DFT results

With GGA-PBEsol, we obtain for Al [Fm-3m] (+0.75% biaxial strain in the (001) plane) (remark: doubtful: the k-mesh, or the interpolation on it, may be too coarse) a phonon resistivity ρph perpendicular to c at T = 300 K of 2.440 micro-ohm cm, a ρc (phonon-limited, 300 K) of 2.461 micro-ohm cm, an electron-phonon coupling constant λ of 0.427 and a mean free path le of conduction electrons at 300 K of 21.91 nm. Experimentally, unstrained Al (Fm-3m) has a resistivity of 2.65 μΩ cm (polycrystal, 293 K, handbook value) and an electron–phonon coupling constant of 0.38 (by McMillan's formula, inverted McMillan formula from Tc and the Debye temperature). Experimentally, unstrained Al (fcc, Fm-3m) has a resistivity of 2.7 μΩ cm (bulk). Calculations on ZrTiN2 [P4/mmm, no. 123] (superlattice with 1/1 periodicity) with GGA-PBEsol (remark: doubtful) yield a phonon resistivity ρph perpendicular to c at T = 300 K of 21.27 micro-ohm cm and an electron-phonon coupling constant λ of 0.883. Calculations on AlB2-type ScB2 [P6/mmm, no. 191] with r²SCAN yield a phonon resistivity ρph perpendicular to c at T = 300 K of 8.459 micro-ohm cm, a ρc (phonon-limited, 300 K) of 9.400 micro-ohm cm, an electron-phonon coupling constant λ of 0.319 and a mean free path le of conduction electrons at 300 K of 13.46 nm. When it is measured, the resistivity is 55 μΩ cm and the resistivity is 15 μΩ cm (295 K). With GGA-PBEsol, we obtain for Ta3HfC4 [P4/mmm, no. 123] (same cell size and shape as Ta3TiC4) a phonon resistivity ρph perpendicular to c at T = 300 K of 16.05 micro-ohm cm, a ρc (phonon-limited, 300 K) of 13.51 micro-ohm cm, an electron-phonon coupling constant λ of 0.625 and a mean free path le of conduction electrons at 300 K of 5.989 nm. With GGA-PBEsol, we obtain for Ru2Pt [P-3m1, no. 164] a phonon resistivity ρph perpendicular to c at T = 300 K of 7.931 micro-ohm cm, a ρc (phonon-limited, 300 K) of 15.48 micro-ohm cm, an electron-phonon coupling constant λ of 0.513 and a mean free path le of conduction electrons at 300 K of 5.773 nm. Calculations on delta′-NbN [P63/mmc] with GGA-PBEsol yield a phonon resistivity ρph perpendicular to c at T = 300 K of 15.83 micro-ohm cm, a ρc (phonon-limited, 300 K) of 12.93 micro-ohm cm, an electron-phonon coupling constant λ of 0.187 and a mean free path le of conduction electrons at 300 K of 15.46 nm. Measurements on NbN (fcc, Fm-3m) find a resistivity of 78 μΩ cm. Measurements on NbN (phase not stated) find an electron–phonon coupling constant of 0.95 (femtosecond pump-probe reflectivity). Measurements on NbN (δ, cubic, B1 (rock-salt), Fm-3m) find a resistivity of 60 μΩ cm. Calculations on B2 IrAl [Pm-3m] (-1.5% biaxial strain in the (001) plane, other dimensions held) with GGA-PBEsol (remark: doubtful) yield a phonon resistivity ρph perpendicular to c at T = 300 K of 3.471 micro-ohm cm, a ρc (phonon-limited, 300 K) of 3.588 micro-ohm cm, an electron-phonon coupling constant λ of 0.114 and a mean free path le of conduction electrons at 300 K of 113.4 nm. Calculations on bcc V (+0.5% equibiaxial strain in (001)) with r²SCAN (remark: doubtful) yield a phonon resistivity ρph perpendicular to c at T = 300 K of 30.52 micro-ohm cm, a ρc (phonon-limited, 300 K) of 30.19 micro-ohm cm, an electron-phonon coupling constant λ of 1.852 and a mean free path le of conduction electrons at 300 K of 1.341 nm. Experiment gives unstrained V (Im-3m) a resistivity of 20.1 μΩ cm (298 K) and an electron–phonon coupling constant of 0.6 (empirical, from tunnelling, Tc and specific heat). With GGA-PBEsol, we obtain for alpha-Mg ((0001) in-plane biaxial strain of +3%, no out-of-plane cell relaxation) a phonon resistivity ρph perpendicular to c at T = 300 K of 4.700 micro-ohm cm, a ρc (phonon-limited, 300 K) of 4.272 micro-ohm cm, an electron-phonon coupling constant λ of 0.288 and a mean free path le of conduction electrons at 300 K of 22.29 nm. Experiment gives unstrained Mg (P63/mmc) a resistivity of 3.94 μΩ cm (single crystal, along c, 300 K). Experiment gives unstrained Mg (hcp, P63/mmc) a resistivity of 4.48 μΩ cm (in the basal plane, 298 K) and an electron–phonon coupling constant of 0.29 (tunnelling, proximity tunnel effect). Calculations on fluorite-type AuGa2 (+1.5% equibiaxial strain in (001)) with r²SCAN yield a phonon resistivity ρph perpendicular to c at T = 300 K of 10.12 micro-ohm cm, a ρc (phonon-limited, 300 K) of 11.13 micro-ohm cm, an electron-phonon coupling constant λ of 0.578 and a mean free path le of conduction electrons at 300 K of 10.73 nm. When unstrained AuGa2 (Fm-3m) is measured, the resistivity is 13 μΩ cm (295 K, quoted from Jan et al.). When unstrained AuGa2 (fluorite, Fm-3m) is measured, the electron–phonon coupling constant is 0.442 (single crystal, by McMillan's formula, from measured Tc, assuming mu* = 0.1). With r²SCAN, we obtain for IrAgNiAl3 [P4mm, no. 99] a phonon resistivity ρph perpendicular to c at T = 300 K of 9.677 micro-ohm cm, a ρc (phonon-limited, 300 K) of 9.838 micro-ohm cm, an electron-phonon coupling constant λ of 0.268 and a mean free path le of conduction electrons at 300 K of 19.80 nm. With GGA-PBEsol, we obtain for NiAs-type SnCu (-2% [0001] uniaxial strain) a phonon resistivity ρph perpendicular to c at T = 300 K of 4.943 micro-ohm cm, a ρc (phonon-limited, 300 K) of 6.635 micro-ohm cm, an electron-phonon coupling constant λ of 0.323 and a mean free path le of conduction electrons at 300 K of 17.20 nm. With r²SCAN, we obtain for face-centered tetragonal In (at 1 GPa) a phonon resistivity ρph perpendicular to c at T = 300 K of 8.828 micro-ohm cm, a ρc (phonon-limited, 300 K) of 9.260 micro-ohm cm, an electron-phonon coupling constant λ of 1.092 and a mean free path le of conduction electrons at 300 K of 8.321 nm. When In (I4/mmm) at ambient pressure is measured, the resistivity is 8.33 μΩ cm (in the basal plane, 298 K) and the electron–phonon coupling constant is 0.85 (point-contact (transport-like) lambda, free-electron model, point-contact spectroscopy). When In (tetragonal, I4/mmm) at ambient pressure is measured, the resistivity is 8 μΩ cm (single crystal, along c, 298 K). With GGA-PBEsol, we obtain for SrGa2 [P6/mmm] a phonon resistivity ρph perpendicular to c at T = 300 K of 24.75 micro-ohm cm, a ρc (phonon-limited, 300 K) of 56.97 micro-ohm cm, an electron-phonon coupling constant λ of 0.380 and a mean free path le of conduction electrons at 300 K of 6.950 nm. Calculations on AlB2-type YB2 [P6/mmm, no. 191] ((0001) in-plane biaxial strain of -3.6%, no out-of-plane cell relaxation) with r²SCAN yield a phonon resistivity ρph perpendicular to c at T = 300 K of 11.22 micro-ohm cm, a ρc (phonon-limited, 300 K) of 14.40 micro-ohm cm, an electron-phonon coupling constant λ of 0.421 and a mean free path le of conduction electrons at 300 K of 10.73 nm. Experimentally, unstrained YB2 (P6/mmm) has a resistivity of 39 μΩ cm (single crystal, in the basal plane, 293 K) and a resistivity of 39 μΩ cm (298 K). Calculations on RuCu [P-6m2, no. 187] with r²SCAN (remark: doubtful) yield a phonon resistivity ρph perpendicular to c at T = 300 K of 15.11 micro-ohm cm and a mean free path le of conduction electrons at 300 K of 3.435 nm.